Q: What does HSE06@PBE give for a thin (10-10)-oriented layer of CdTe (film thickness ~12 Å)?
A: The calculated E_g^dir is 1.957 eV.

Task: estimate the HSE06@PBE result for the (11-20) surface of Mg2PCl (space group P3m1, no. 156) (11.9 Å thick film).
Answer: calculated E_g^dir 2.320 eV

Task: estimate the LDA+U result for TiO2-II (space group Pbcn, no. 60).
Answer: calculated E_g^dir 3.052 eV
Measurements on TiO2 (anatase, I41/amd) find a smallest direct gap of 3.5 eV.

Q: What does HSE06@PBE give for the (10-10) surface of hexagonal ZnTe (space group P6_3mc, no. 186) (15.1 Å thick film)?
A: The calculated E_g^dir is 2.290 eV.
In experiments on ZnTe (P63mc), the band gap is 2.3 eV (nanostructure, micro-photoluminescence of single nanowires at room temperature).